Task: estimate the EAM (force field) result for Au2Pd3Ti (#65).
Answer: lowest optical phonon at the zone centre (negative if imaginary) 82.83 cm⁻¹

Task: estimate the SCAN+rVV10 result for ScGdO2 (#166) (under an applied pressure of 8 GPa).
Answer: volume 16.1 Å³ per atom

Task: estimate the evGW@r2SCAN result for Zn2CdMgTe4 (#111).
Answer: calculated band gap 2.63 eV

Task: estimate the AM05 result for Al2Mn4ScLaMg2 (#21).
Answer: density of states within about 0.4 eV of the Fermi level 1.004 states/eV per atom, spin polarisation near the Fermi level 16.42 % and largest spin moment on one atom 0.987 μB

Q: What does PBEsol give for BiCaBaAsO6 (#146) (in the BaCaBiSbO6 lattice) (remark: without LO-TO splitting)?
A: The highest zone-center phonon is 592 cm⁻¹.

Task: estimate the vdW-DF2 result for In3Al5Cu2Ag2 (#42).
Answer: volume 22.0 Å³ per atom

Task: estimate the GW (G₀W₀@r2SCAN) result for NaK2RbBr4 (#10) (in the RbK2NaI4 lattice).
Answer: calculated smallest direct gap 6.718 eV

Task: estimate the r2SCAN result for A-type Y2O3 (P-3m1) (+2.4% biaxial strain in the (0001) plane, other dimensions held).
Answer: static dielectric constant 24.0
Experiment gives unstrained Y2O3 (cubic, Ia-3) a static permittivity of 15.

Task: estimate the MACE-MPA-0 (machine-learned potential) result for Mg2Hg2SeTe3 (P3m1).
Answer: volume 34.4 Å³ per atom

Task: estimate the r2SCAN+SOC result for D019 Ir3Mo.
Answer: volume 14.4 Å³ per atom
Measurements on it find a volume of 14.29 Å³/atom (diffraction).

Task: estimate the PBEsol result for Cd2Hg3Te5 (I-4m2).
Answer: bulk modulus 42 GPa

Q: What does MS-PBEl give for CaLi2OSe (#123)?
A: The hole mass (harmonic mean over directions) is 0.713 m_e.

Task: estimate the PBEsol result for PdW3 (#223).
Answer: formation energy 0.17 eV per atom

Q: What does PBEsol give for AgRuMgSi (#216) (remark: doubtful: two programs disagree under PBEsol)?
A: The electron-phonon coupling constant λ is 0.593.

Q: What does SG4 give for Al2ZnY3 (#123)?
A: The density of states within about 0.4 eV of the Fermi level is 0.551 states/eV per atom.

Q: What does r2SCAN give for PdLaAs (#216) (remark: without LO-TO splitting)?
A: The highest zone-center phonon is 152 cm⁻¹.

Task: estimate the PBEsol result for CdSrK2Cl6 (#225).
Answer: electron effective mass 0.38 electron masses

Task: estimate the rigid-ion Morse (force field) result for Sr4SiGeO8 (#22).
Answer: elastic Debye temperature 326.1 K

Q: What does HSEsol give for Mg3AsCl3 (#221)?
A: The calculated smallest direct gap is 3.063 eV.

Q: What does PET-MAD-S 1.6 (machine-learned potential) give for WVN (#74)?
A: The shear modulus (Hill average) is 101.8 GPa, the Young's modulus (Hill average) is 271.4 GPa, the Poisson's ratio (Hill average) is 0.333, the longitudinal speed of sound in a polycrystal is 5.758 km/s, the transverse speed of sound in a polycrystal is 2.883 km/s and the elastic Debye temperature is 429.8 K.

Task: estimate the vdW-DF2 result for SnIn2F4 (#139).
Answer: volume 21.7 Å³ per atom

Task: estimate the r2SCAN result for CaBa2Na3P2Sb (#38).
Answer: volume 28.5 Å³ per atom

Q: What does rVV10 give for TaHf2Se3Te3 (#156) (ε_biax = -1.5% in the (0001) plane)?
A: The lowest optical phonon at the zone centre (negative if imaginary) is 18.11 cm⁻¹.

Task: estimate the r2SCAN result for AgAcOSe (#129) (ε_biax = +0.5% in the (110) plane).
Answer: strain normal to the (110) plane -0.368 %

Q: What does HSE06 give for TaCuAg2Te4 (#111)?
A: The calculated band gap is 1.89 eV.

Q: What does r2SCAN give for CoGaF6 (#148)?
A: The density is 4.324 g/cm³ and the lattice constant a is 4.946 Å.

Task: estimate the rVV10 result for ordered SnS0.5Te0.5 (#31) (remark: without LO-TO splitting).
Answer: highest zone-center phonon 239 cm⁻¹

Q: What does PBEsol give for Sn5Pb3Si2 (Cm)?
A: The volume is 33.1 Å³ per atom.

Task: estimate the LDA result for β-AuSe.
Answer: density of states within about 0.2 eV of the Fermi level 0.088 states/eV per atom

Q: What does HSE06 give for ScTlSnBr6 (P312) (+1.5% uniaxial strain along [1-100], other dimensions held)?
A: The calculated smallest direct gap is 3.685 eV.

Q: What does MS0 give for GaRuY (#189)?
A: The volume is 18.4 Å³ per atom.

Task: estimate the optB88-vdW result for SnSrS2 (#123) (in the CaSnS2 lattice) (remark: without LO-TO splitting).
Answer: highest zone-center phonon 273 cm⁻¹